First-principles data

FrK₃Br₄ (Cmmm) / PET-MAD-S 1.6 (machine-learned potential) (remark: without LO-TO splitting) / highest optical phonon frequency at Γ: 130 cm^-1
RbLiMg₃O₄ (Cm) / HSE06 (remark: without LO-TO splitting) / highest optical phonon frequency at Γ: 634 cm^-1
ZrNi₂Cd₃ (P6/mmm) / r2SCAN (remark: without LO-TO splitting) / highest optical phonon frequency at Γ: 287 cm^-1
AuSn2 (I4/mcm) / HSE06 (remark: doubtful: it relaxed to a cell whose proportions differ from the given one's by over 8%; without LO-TO splitting) / highest optical phonon frequency at Γ: 129 cm^-1
Zn9Li (P4/mmm) / r2SCAN (remark: without LO-TO splitting) / highest optical phonon frequency at Γ: 327 cm^-1
ordered Sc₀.₈In₀.₂N (I4/m) / PBEsol (remark: without LO-TO splitting) / highest optical phonon frequency at Γ: 549 cm^-1
In₂GaAlSb₄ (R3m) / PBEsol (remark: without LO-TO splitting) / highest optical phonon frequency at Γ: 309 cm^-1
LiAlO2 (Pna21) / PBEsol (remark: without LO-TO splitting) / highest optical phonon frequency at Γ: 802 cm^-1
Mg₂SnGeN₄ (Pmn2₁) / PBEsol (remark: without LO-TO splitting) / highest optical phonon frequency at Γ: 710 cm^-1
TaNbW2Mo8 (P-1) / PBEsol (remark: without LO-TO splitting) / highest optical phonon frequency at Γ: 275 cm^-1
Al₂Ge (P6₃/mmc) / r²SCAN+D3(BJ) (remark: without LO-TO splitting) / highest optical phonon frequency at Γ: 421 cm^-1
In7As2Sb5 (R3m), -0.75% uniaxial strain along [11-20] / r2SCAN (remark: without LO-TO splitting) / highest optical phonon frequency at Γ: 208 cm^-1
CaO (P42/mnm) / r2SCAN (remark: without LO-TO splitting) / highest optical phonon frequency at Γ: 495 cm^-1 [lab value: CaO (Fm-3m): highest zone-centre phonon 295 cm⁻¹ (infrared dielectric response)]
Ti₄GaSi (I422) / PBEsol (remark: without LO-TO splitting) / highest optical phonon frequency at Γ: 402 cm^-1
ordered In₀.₈Ga₀.₂P (I-4) / r2SCAN (remark: without LO-TO splitting) / highest optical phonon frequency at Γ: 354 cm^-1
LaPt₂Al₂ (P4/mmm) / HSE06 (remark: without LO-TO splitting) / highest optical phonon frequency at Γ: 352 cm^-1
Al₄BP₅ (I-4m2) / PBEsol (remark: without LO-TO splitting) / highest optical phonon frequency at Γ: 620 cm^-1
NbF₄ (I4/mmm), uniaxially strained by +1% along [100] / rVV10 (remark: without LO-TO splitting) / highest optical phonon frequency at Γ: 595 cm^-1
Cd4Co (I4/m) / PBEsol (remark: without LO-TO splitting) / highest optical phonon frequency at Γ: 204 cm^-1
YZnAsS (R-3m) / PET-OMAD-S+D3(BJ) (machine-learned potential) (remark: without LO-TO splitting) / highest optical phonon frequency at Γ: 326 cm^-1
Cs₂CdS₂ (Ibam) / PBEsol (remark: without LO-TO splitting) / highest optical phonon frequency at Γ: 268 cm^-1
ordered MoSn₁.₅Ge₀.₅ (Fmm2) / PBEsol (remark: without LO-TO splitting) / highest optical phonon frequency at Γ: 244 cm^-1
Ta₃Mo₂Co (P4/mmm) / HSE06 (remark: without LO-TO splitting) / highest optical phonon frequency at Γ: 261 cm^-1
SiCN₂ (Pmn2₁), under biaxial strain of +3% in the (001) plane / PBEsol (remark: without LO-TO splitting) / highest optical phonon frequency at Γ: 1127 cm^-1
Ba₂MgO₂Cl₂ (C2/m) / r2SCAN (remark: without LO-TO splitting) / highest optical phonon frequency at Γ: 669 cm^-1
YPdP (P6₃/mmc), under biaxial strain of +2% in the (0001) plane / HSE06 (remark: without LO-TO splitting) / highest optical phonon frequency at Γ: 274 cm^-1
VWRhPd (Pmmm) / HSE12 (remark: without LO-TO splitting) / highest optical phonon frequency at Γ: 261 cm^-1
Ti2MoGa2 (C2/m) / PBEsol (remark: without LO-TO splitting) / highest optical phonon frequency at Γ: 276 cm^-1
Sr₂CaBN₃ (P4/mmm) / BEEF-vdW (remark: without LO-TO splitting) / highest optical phonon frequency at Γ: 1663 cm^-1
CoIn₄ (Pm-3m) / SOGGA (remark: without LO-TO splitting) / highest optical phonon frequency at Γ: 297 cm^-1
ordered Sn₀.₃₇₅Ge₀.₆₂₅ (Pmm2) / PBEsol (remark: without LO-TO splitting) / highest optical phonon frequency at Γ: 254 cm^-1
NiAs-type TiSe (P6₃/mmc) / r2SCAN (remark: without LO-TO splitting) / highest optical phonon frequency at Γ: 265 cm^-1